Simulation summary

compound	symmetry	case	theory	remark	V/N [A^3/atom]	lab value
RuInO4	P21/c, #14	-	DFT (PBEsol)	doubtful	11.6	-
CaK2Se2	P-3m1	+0.8% biaxial strain in the (10-10) plane	HSE06 hybrid DFT	-	32.2	-
C20H8N2S4	P21, #4	P = 3 GPa	r2SCAN+D3(BJ)	-	10.3	C20H8N2S4 (P21) at ambient pressure: volume = 12.16 Å³/atom (298 K, diffraction)
V4CrMn	P4/mmm, #123	(100) in-plane biaxial strain of +1.2%	r2SCAN meta-GGA	-	12.5	-
EuLi4P3	P4/mmm, #123	-	HSE06 hybrid DFT	-	17.3	-
Mn4PtNi5	C2/m	-	DFT (PBEsol)	-	11.9	-
W4Ir2PtAg	Pmm2, #25	(001) in-plane biaxial strain of +0.5%	r2SCAN meta-GGA	-	15.4	-
CHN	I4mm, #107	-	rVV10	-	12.7	-
SnZnSSe	P63mc, #186	-	HSE06 hybrid DFT	-	28.4	-
cubic LaScO3	-	-	SevenNet-0 (machine-learned potential)	-	13.6	LaScO3 (Pnma): volume = 13.31 Å³/atom (diffraction)
HfCu2Zn	P4/mmm, #123	-	r2SCAN meta-GGA	-	14.5	-
Ta3Mo5	Imm2	at 2 GPa	MACE-MPA-0 (machine-learned potential)	-	16.4	-
ZrMoSe4	Cm	-	rVV10	-	23.2	-
α-Mg2V2O7	-	-	PET-OMAD-S (machine-learned potential)	-	11.7	volume = 11.74 Å³/atom (diffraction)
BaScRhO6	P312	-	r2SCAN meta-GGA	-	15.5	-
Al6PAs5	R3, #146	-	HSE06 hybrid DFT	-	22.4	-
GaAl2Sb3	P63mc, #186	-	r2SCAN meta-GGA	-	29.3	-
TiNiAl4	F222, #22	-	DFT (PBEsol)	-	14.7	-
CaAuBi	P63/mmc, #194	-	r2SCAN meta-GGA	-	27.3	CaAuBi (F-43m): volume = 26.80 Å³/atom (diffraction)
Al4NPSb2	R3m, #160	-	r2SCAN meta-GGA	-	22.0	-
SrBi3Fe3TiO12	R3, #146	-	r2SCAN meta-GGA	-	12.5	-
Ni2Co3RuSi4	P2/m	-	DFT (PBEsol)	-	11.8	-
B2 CoGa	Pm-3m, #221	P = 5 GPa	CHGNet 0.3.0 (machine-learned potential)	-	11.6	CoGa (Pm-3m) at ambient pressure: volume = 11.92 Å³/atom (diffraction)
Y3PdIn5	P-62m	-0.75% uniaxial strain along [1-100]	HISS	-	23.8	-
MgCd5Te6	C222	-	DFT (PBEsol)	-	34.1	-
BaCuGa2	Cmcm	-	SOGGA	-	21.8	-
RuCuAl4	C2/m, #12	-	r2SCAN meta-GGA	-	13.8	-
Zr2PdLi3Al2	P3m1	-	HSEsol	-	16.4	-
Mg3Zn2CdSe3Te3	Cm	-	PET-MAD-S 1.6 (machine-learned potential)	-	28.6	-
RhPdNi2Si2	P4mm, #99	-	BEEF-vdW	-	12.7	-
ordered W0.5Mo0.5Se2	Amm2, #38	-	rev-vdW-DF2	-	20.6	-
Mo3Pt5	Cmmm	-	r2SCAN meta-GGA	-	15.2	-